Computed values

- Na [Im-3m]: LDA atomic volume 33.0 Å³/atom; vs experiment: volume 37.98 Å³/atom (78 K, diffraction)
- HfZr2NbN4 [I-4m2]: SevenNet-l3i5 (machine-learned potential) atomic volume 11.8 Å³/atom
- B2 MgY: PBEsol atomic volume 26.6 Å³/atom; vs experiment: volume 27.65 Å³/atom (diffraction)
- cubic BaCl2 [Fm-3m], at 2 GPa: PET-MAD-S 1.6 (machine-learned potential) atomic volume 31.2 Å³/atom; vs experiment: BaCl2 (Fm-3m) at ambient pressure: volume 32.95 Å³/atom (diffraction)
- chalcopyrite copper gallium selenide: PET-OMAD-S (machine-learned potential) atomic volume 21.5 Å³/atom; vs experiment: volume 21.76 Å³/atom (293 K, diffraction)
- AlSb [F-43m], +1.5% uniaxial strain along [111]: PBEsol atomic volume 29.4 Å³/atom; vs experiment: unstrained AlSb (F-43m): volume 28.86 Å³/atom (diffraction)
- NbO [Pm-3m], at 1.5 GPa: PBEsol atomic volume 12.2 Å³/atom; vs experiment: NbO (Pm-3m) at ambient pressure: volume 12.44 Å³/atom (diffraction)
- CuIr3 [Pm-3m]: r2SCAN atomic volume 13.8 Å³/atom
- CsCl-type ZrRu: PBEsol atomic volume 16.9 Å³/atom; vs experiment: volume 17.21 Å³/atom (diffraction)
- BeZrSi [P63/mmc]: PET-OMAD-S (machine-learned potential) atomic volume 14.2 Å³/atom
- delta-Al3Ni2: EAM (force field) atomic volume 15.7 Å³/atom
- tetragonal diplatinum silicide, +3% biaxial strain in the (001) plane: r2SCAN atomic volume 15.4 Å³/atom; vs experiment: unstrained Pt2Si (I4/mmm): volume 15.49 Å³/atom (diffraction)
- Mg3PbSe4 [P-43m]: rev-vdW-DF2 atomic volume 30.6 Å³/atom
- 2H delafossite silver cobaltite: PBEsol atomic volume 10.7 Å³/atom
- PdCuSnSb [P3m1]: PBE atomic volume 20.5 Å³/atom
- fcc calcium metal [Fm-3m], at 2 GPa: PET-MAD-S 1.6 (machine-learned potential) atomic volume 39.0 Å³/atom; vs experiment: Ca (Fm-3m) at ambient pressure: volume 43.93 Å³/atom (298 K, diffraction)